Crystal  Space group  System  Theory  Calculated smallest direct gap [eV]  expt.
CuAu-ordered AsGa2P  -  (001)-plane biaxial strain: +1.6%  HSE06@PBE  1.329  GaP0.5As0.5 (alloy, F-43m): smallest direct gap = 2.04 eV (polycrystal, 1e+17 carriers per cm³, 300 K, electroreflectance)
Hf3Se8Ti  P-4m2  -  HSEsol  0.701  -
CdTe2Zn  P3m1  (0001)-plane biaxial strain: -1.5%  hybrid DFT (HSE06)  1.678  -
BaHf2O6Sr  P4/mmm  (001) plane strained biaxially by +3%, remaining dimensions unchanged  HSE06@PBE  5.530  -
TiSnS4  -  sheet, +4.8% biaxial strain in its plane  HSEsol  1.353  -
Bi2Se3  -  freestanding sheet  HSE06@PBE  1.745  -
alpha-quartz-type AlO4P  -  (11-20)-plane biaxial strain: -0.8%  PBE0@PBE  8.640  -
MgSc2SiO6  P-6m2  -  DFT (r2SCAN)  2.606  -
Au3S2TaTe2  Cmm2  (010) plane strained biaxially by -2.4%, remaining dimensions unchanged  DFT (LDA)  1.001  -
NaBrF2  R-3m  -  PBEsol+D3(BJ)  2.980  -
GaIn4N5  R-3m  -  DFT-PBE  0.330  Ga0.2In0.8N (alloy, P63mc): band gap = 0.98 eV (film, 10 K, photoluminescence)
tetragonal AgGaS2  -  relaxed from the Cc phase  HSE06@PBE  2.168  band gap = 2.7 eV (300 K, thermal gap)